DFT results

Task: estimate the GGA-PBE result for AlGaSb2 (No. 115) (remark: without LO-TO splitting).
Answer: highest zone-center phonon 316 cm-1

Task: estimate the GGA-PBE result for AuScSe2 (No. 156) (+2.4% biaxial strain in the (11-20) plane) (remark: doubtful: it relaxed to a cell whose proportions differ from the given one's by over 8%; without LO-TO splitting).
Answer: highest zone-center phonon 297 cm-1

Q: What does SevenNet-l3i5 (machine-learned potential) give for CsCl-type AlRu (-3% uniaxial strain along [111]) (remark: without LO-TO splitting)?
A: The highest zone-center phonon is 302 cm-1.

Q: What does GGA-PBEsol give for YSc2InN4 (I4/mmm) (+0.75% uniaxial strain along [100]) (remark: without LO-TO splitting)?
A: The highest zone-center phonon is 542 cm-1.

Task: estimate the GGA-PBEsol result for YHg (No. 221) (remark: without LO-TO splitting).
Answer: highest zone-center phonon 101 cm-1

Q: What does PW91 give for SrCaO2 (No. 166) (at 6 GPa) (remark: without LO-TO splitting)?
A: The highest zone-center phonon is 467 cm-1.

Q: What does PET-OMat-S (machine-learned potential) give for Hf3Si3N8 (No. 146) (remark: without LO-TO splitting)?
A: The highest zone-center phonon is 899 cm-1.

Q: What does GGA-PBEsol give for YIn4N5 (No. 139) (remark: without LO-TO splitting)?
A: The highest zone-center phonon is 559 cm-1.

Q: What does DFT-LDA give for wurtzite AlN (+2% uniaxial strain along [11-20]) (remark: without LO-TO splitting)?
A: The highest zone-center phonon is 727 cm-1.
In the lab, AlN (F-43m) shows a highest zone-centre phonon of 646 cm⁻¹ (film, infrared spectroscopic ellipsometry).

Q: What does PET-OMAD-S (machine-learned potential) give for ZrTaSi2 (No. 26) (remark: without LO-TO splitting)?
A: The highest zone-center phonon is 430 cm-1.

Task: estimate the GFN1-xTB (tight binding) result for SnSi7 (Pmm2) (remark: without LO-TO splitting).
Answer: highest zone-center phonon 465 cm-1

Task: estimate the GGA-PBEsol result for zinc-blende CdTe (remark: without LO-TO splitting).
Answer: highest zone-center phonon 142 cm-1
Experimentally, it has a highest zone-centre phonon of 141 cm⁻¹ (Raman scattering).

Q: What does SevenNet-l3i5 (machine-learned potential) give for Sc2ZnPb (No. 123) (remark: without LO-TO splitting)?
A: The highest zone-center phonon is 162 cm-1.

Q: What does GGA-PBEsol give for Ga4P3Sb (No. 38) (remark: without LO-TO splitting)?
A: The highest zone-center phonon is 355 cm-1.

Task: estimate the BLYP result for Zr3Te2S (R32) (-0.8% biaxial strain in the (0001) plane) (remark: without LO-TO splitting).
Answer: highest zone-center phonon 231 cm-1

Q: What does GGA-PBEsol give for SnSi3 (No. 115) (remark: without LO-TO splitting)?
A: The highest zone-center phonon is 454 cm-1.

Task: estimate the rev-vdW-DF2 result for 1T-TiS2 (+2% biaxial strain in the (0001) plane) (remark: without LO-TO splitting).
Answer: highest zone-center phonon 355 cm-1

Q: What does SevenNet-l3i5+D3(BJ) (machine-learned potential) give for BaAl2SnO6 (No. 155) (remark: without LO-TO splitting)?
A: The highest zone-center phonon is 771 cm-1.

Task: estimate the PET-OMat-S (machine-learned potential) result for RuIrO3 (No. 161) (remark: doubtful: it relaxed to a cell whose proportions differ from the given one's by over 8%; without LO-TO splitting).
Answer: highest zone-center phonon 563 cm-1

Task: estimate the GGA-PBE result for BiGaO3 (No. 167) (remark: without LO-TO splitting).
Answer: highest zone-center phonon 643 cm-1

Task: estimate the r2SCAN+D4 result for CuAu-I ordered InGaAs2 (P-4m2) (remark: without LO-TO splitting).
Answer: highest zone-center phonon 258 cm-1

Q: What does GGA-PBE give for HgS (No. 186) (remark: without LO-TO splitting)?
A: The highest zone-center phonon is 265 cm-1.
In the lab, HgS (cinnabar, P3121) shows a highest zone-centre phonon of 347.6 cm⁻¹ (powder, Raman spectroscopy).

Q: What does GGA-PBEsol give for Mg2HgSeTe2 (No. 119) (+1.2% biaxial strain in the (001) plane) (remark: without LO-TO splitting)?
A: The highest zone-center phonon is 264 cm-1.

Q: What does PBEsol+D3 give for AgAuS (No. 63) (remark: without LO-TO splitting)?
A: The highest zone-center phonon is 273 cm-1.